Calculated properties

rhombohedral SiGe [#166], (112̄0) slab, 5.9 Å film, hydrogen-capped by GGA-PBEsol -> EA 3.3 eV
tetragonal hafnium titanate [#113], (100) slab, 4.8 Å film by GGA-PBEsol -> EA 4.3 eV
hexagonal HfZrN₂ [#187] by PET-OMat-S (machine-learned potential) -> C44 113.5 GPa, Poisson's ratio (Hill) 0.253, speed of sound (longitudinal, polycrystalline) 6.406 km/s, transverse wave speed cT in a polycrystalline solid 3.686 km/s, elastic-constant Debye temperature TD 533.2 K
rhombohedral Na₂TaNbO₆ [#148], (112̄0) slab, 5.5 Å film by GGA-PBEsol -> nearest-neighbor distance averaged over all atoms 1.947 Å, z_max − z_min of the slab's atomic positions 4.666 Å, minimum distance between any two atoms 1.786 Å
gamma''-Ni₃Nb, (100) slab, 5.5 Å film by GGA-PBEsol -> work function 4.5 eV
sphalerite (zinc sulfide) by PBE+U -> volume per atom 20 A^3/atom; vs lab value: volume 20.51 Å³/atom (diffraction)
B4 magnesium selenide, (112̄0) slab, 4.2 Å film by optB88-vdW -> calculated E_gap 3.3 eV; vs lab value: bulk MgSe (zincblende, F-43m): band gap 4.0 eV
monoclinic Ba₄Zn₃CdO₄Se₄ [#6] by MACE-MPA-0 (machine-learned potential) -> volume per atom 24 A^3/atom